Simulation summary

[Eliashberg theory (on r²SCAN's linear response, with PBEsol's spin-orbit correction)] Au2Sb3 (R-3m): Sommerfeld constant from r2SCAN with any spin-orbit coupling correction included = 12.79 mJ/(mol K²), anisotropic Migdal–Eliashberg critical temperature Tc (r²SCAN, SOC-corrected where applicable) = 6.4 K, λ = 1.05, superconducting Tc within the isotropic approximation to Eliashberg theory = 6.2 K, relative spread of the superconducting gap over the Fermi surface (r2SCAN, with any SOC correction) = 31 %, clean-limit London penetration depth (r2SCAN, with any spin-orbit correction) = 44 nm
[r²SCAN, for the best-conducting or the mean polarisation] Ti-Nb-Ir compound Ti3NbIr2 (P4mm, no. 99) (remark: above a zero of ε1 at 0.54 eV that is too damped to count): Epl of the lowest plasmon mode (best-conducting or average polarization) = 11.09 eV
[r²SCAN+rVV10] B1 MgSe: magnetic moment = 0.0 Bohr magnetons per atom
[r2SCAN] titanium phosphide (TiP) (Fm-3m, no. 225): square root of the Fermi-surface average of v_F² = 5.59 10⁵ m/s, a-axis plasma frequency = 5.80 eV, ħω_p,b = 5.80 eV, unscreened plasma frequency along c = 5.80 eV
[r2SCAN] ZnBeGe2N4 (I-4, no. 82), (121) surface plane (remark: may be polar): surface energy σ = 2.4 J m⁻²
[r²SCAN+rVV10] SrHfSb2 (R-3m): mass density = 7.14 g/cm^3, energy relative to the most stable decomposition products = -23 meV atom⁻¹, cohesive energy per atom = 4.48 eV atom⁻¹, DOS at the Fermi level = 0.17 per eV per atom
[HSE06] cadmium indium selenide (CdIn2Se4) (I-42m, no. 121): computed band gap Eg = 1.7 eV; vs experimental value: CdIn2Se4 (P-42m): band gap = 1.55 eV (photocurrent spectral response in a photoelectrochemical cell)
[Boltzmann equation in r²SCAN] magnesium beryllium selenide (MgBe2Se3) (Cc, no. 9): wave-like tunneling fraction of the lattice thermal conductivity at 300 K from the Boltzmann transport equation with r2SCAN = 0.98 %, κph anisotropy ratio (max/min, 300 K, r2SCAN-BTE) = 1.06, κ_lat along the lowest-conductivity axis (T = 300 K, BTE, r²SCAN) = 18.92 W/m-K, average phonon linewidth-to-frequency ratio at 300 K from the Boltzmann transport equation with r2SCAN = 0.60 %, average κL at 300 K (BTE, r2SCAN) = 19.37 W/m-K, average lattice thermal conductivity at 300 K for a grain size of 20 nm (r2SCAN) = 4.18 W/m-K
[an optimally tuned hybrid (PBE-based, with a spin-orbit correction)] BaCu2GeS4 (P3121): computed lowest direct band gap minus fundamental band gap from the optimally tuned hybrid = 0.01 eV
[r2SCAN] tetragonal LaOF (P4/nmm, no. 129), (101) surface plane: surface energy σ = 0.7 J m⁻²
[optB86b-vdW] Bi2Te3-type In2Te3: enthalpy of formation = -0.2 eV atom⁻¹; vs experimental value: In2Te3 (F-43m): formation enthalpy = -0.411 eV/atom (298 K, combustion calorimetry)
[r2SCAN] rubidium lutetium zinc selenide (RbLuZnSe3) (Cmcm, no. 63), (010) surface plane: valence band maximum below the vacuum level = 3.0 eV
[r²SCAN+rVV10] Hf2ZnN (Cmcm), (011) surface: surface energy σ = 2.3 J m⁻²
[HSE06] CaAs2P (P-1, no. 2), temperature: 300: component of the lattice thermal conductivity tensor along c at 300 K (DFT-HSE06, BTE) = 4.38 W/m-K
[r2SCAN] dysprosium iridium boride (DyIr6B4) (P6/mmm, no. 191): mass density = 14.63 g/cm^3, energy relative to the most stable decomposition products = 33 meV atom⁻¹, DOS at the Fermi level = 0.23 per eV per atom
[r²SCAN+rVV10] lanthanum nickel silicide (La2Ni2Si) (Immm, no. 71): enthalpy of formation = -0.5 eV atom⁻¹